{"formula": "RbN3", "sg": "P4/mmm", "case": "at 12 GPa", "xc": "LDA", "mean atomic volume [Å³/atom]": 13.9}
{"formula": "PbTiO3", "sg": "P4mm", "case": "+0.75% biaxial strain in the (001) plane", "xc": "GGA-PBE", "remark": "doubtful: it relaxed to a cell whose proportions differ from the given one's by over 8%", "mean atomic volume [Å³/atom]": 14.1, "experiment": "unstrained PbTiO3 (P4mm): volume 12.68 Å³/atom (298 K, diffraction)"}
{"formula": "MoCo2Ag", "sg": "P4/mmm", "xc": "LDA", "mean atomic volume [Å³/atom]": 12.4}
{"formula": "AuCu I", "case": "+1% biaxial strain parallel to (001)", "xc": "PBEsol+D3(BJ)", "mean atomic volume [Å³/atom]": 13.7, "experiment": "unstrained AuCu (P4/mmm): volume 14.39 Å³/atom (diffraction)"}
{"formula": "BAl2As3", "sg": "I-4m2", "xc": "PET-OMAD-S+D3(BJ) (machine-learned potential)", "direction-averaged lattice contribution to the thermal conductivity at 300 K [W/mK]": 39.90, "in-plane (⊥ c) lattice thermal conductivity at 300 K [W/mK]": 46.76, "direction-averaged lattice contribution to the thermal conductivity at 300 K with every element isotopically pure [W/mK]": 40.32}
{"formula": "GeSiC2", "sg": "P-4m2", "xc": "PBEsol0", "computed band gap Eg [eV]": 2.96}
{"formula": "zinc-blende ZnS", "case": "+2.4% biaxial strain in (001), no Poisson relaxation", "xc": "Stillinger-Weber (force field)", "strain energy [meV atom⁻¹]": 10.71, "average in-plane stress (σxx + σyy)/2 (tensile > 0) [GPa]": 3.474}
{"formula": "InAl2N3", "sg": "P3m1", "xc": "GGA-PBE", "mean atomic volume [Å³/atom]": 12.4}
{"formula": "Sc3ZnC", "sg": "Pm-3m", "xc": "LDA", "enthalpy of formation [eV/atom]": -0.44}
{"formula": "hcp Zn", "sg": "P63/mmc", "case": "+1.5% biaxial strain in the (11-20) plane", "xc": "r²SCAN", "intrinsic resistivity at 300 K [uOhm cm]": 11.4, "experiment": "unstrained Zn (hcp, P63/mmc): resistivity 5.916 μΩ cm (polycrystal, 293 K)"}
{"formula": "ScInN2", "sg": "P-4m2", "xc": "GGA-PBE", "enthalpy of formation [eV/atom]": -0.75}
{"formula": "fluorite-type AuIn2", "case": "+1.6% biaxial strain in (001), no Poisson relaxation", "xc": "PET-OMat-S (machine-learned potential)", "strain energy [meV atom⁻¹]": 3.704, "average in-plane stress (σxx + σyy)/2 (tensile > 0) [GPa]": 1.282}
{"formula": "Hf2Pd", "sg": "I4/mmm", "case": "+1% biaxial strain in the (001) plane", "xc": "SevenNet-0 (machine-learned potential)", "lowest Γ-point phonon frequency excluding acoustic modes (imaginary reported as negative) [cm-1]": 77.68}
{"formula": "TiWCo6", "sg": "P-6m2", "xc": "BLYP", "mean density of states in a window of roughly ±0.2 eV centred on EF [states/eV per atom]": 0.921}
{"formula": "rhombohedral KNbO3", "xc": "WC", "computed band gap Eg [eV]": 2.14}
{"formula": "cubic BAs", "sg": "F-43m", "xc": "PBE+D4", "mean atomic volume [Å³/atom]": 13.6, "experiment": "volume 13.63 Å³/atom (diffraction)"}
{"formula": "BeTe", "sg": "F-43m", "xc": "r²SCAN", "computed min. direct gap [eV]": 4.042, "experiment": "smallest direct gap 4.1 eV (298 K)"}
{"formula": "Ta2Mo3", "sg": "R-3m", "xc": "GGA-PBEsol", "mean atomic volume [Å³/atom]": 16.2}
{"formula": "LaAl2Ge2", "sg": "P-3m1", "xc": "rSCAN", "mean density of states in a window of roughly ±0.2 eV centred on EF [states/eV per atom]": 0.349}
{"formula": "AlMoC2", "sg": "P-6m2", "xc": "GGA-PBEsol", "bulk modulus K [GPa]": 232}
{"formula": "ScAlAs2", "sg": "P3m1", "xc": "GGA-PBEsol", "bulk modulus K [GPa]": 63}
{"formula": "KNa3O2", "sg": "Pn-3m", "xc": "GGA-PBEsol", "mean atomic volume [Å³/atom]": 16.3}
{"formula": "half-Heusler LiInGe", "sg": "F-43m", "xc": "PET-OMAD-S (machine-learned potential)", "bulk modulus K [GPa]": 46}
{"formula": "γ-TiAl", "sg": "P4/mmm", "case": "at 20 GPa", "xc": "WC", "computed band gap Eg [eV]": 0.00, "experiment": "TiAl (phase not stated) at ambient pressure: band gap 0 eV (metallic, no gap)"}
{"formula": "L12 Ti3Al", "sg": "Pm-3m", "xc": "LAK", "mean atomic volume [Å³/atom]": 17.2, "experiment": "Ti3Al (P63/mmc): volume 16.72 Å³/atom (300 K, diffraction)"}
{"formula": "InGaAsP3", "sg": "P3m1", "xc": "LDA", "mean density of states in a window of roughly ±0.2 eV centred on EF [states/eV per atom]": 0.142}
{"formula": "half-Heusler YNiBi", "xc": "GGA-PBEsol", "cell parameter a [Å]": 6.390, "D_calc [g/cc]": 9.079, "⟨dNN⟩ [Å]": 2.767, "experiment": "a = 6.412 Å (polycrystal)"}
{"formula": "In3P2As", "sg": "I-4m2", "xc": "PET-OMat-S (machine-learned potential)", "lowest Γ-point phonon frequency excluding acoustic modes (imaginary reported as negative) [cm-1]": 55.35, "direction-averaged lattice contribution to the thermal conductivity at 300 K [W/mK]": 31.80, "in-plane (⊥ c) lattice thermal conductivity at 300 K [W/mK]": 34.35, "direction-averaged lattice contribution to the thermal conductivity at 300 K with every element isotopically pure [W/mK]": 31.89}
{"formula": "alpha-Sn", "sg": "Fd-3m", "xc": "GGA-PBEsol", "bulk modulus K [GPa]": 41, "experiment": "bulk modulus 42.6 GPa (α (diamond cubic))"}
{"formula": "Li4Zn4As3P", "sg": "P-43m", "xc": "GGA-PBEsol", "hole effective mass (harmonic mean over directions) [m_e]": 0.145, "VRH shear modulus G [GPa]": 46.49, "VRH Young's modulus [GPa]": 111.8, "highest zone-center phonon frequency of the computed cell [cm-1]": 384.8, "energy relative to the composition-weighted average of LiZnP and LiZnAs in their F-43m forms [meV atom⁻¹]": 3.464, "Voigt-Reuss-Hill Poisson ratio ν_VRH": 0.203}
{"formula": "CdHgZnTe3", "sg": "P3m1", "xc": "PET-OMAD-S (machine-learned potential)", "lowest Γ-point phonon frequency excluding acoustic modes (imaginary reported as negative) [cm-1]": 21.00}
{"formula": "D022 VAl3", "case": "-2.4% [110] uniaxial strain, lateral dimensions fixed", "xc": "GGA-PBEsol", "⟨dNN⟩ [Å]": 2.580, "shortest V–neighbor distance in the first coordination shell [Å]": 2.580, "largest V–ligand distance in the first coordination shell [Å]": 2.768}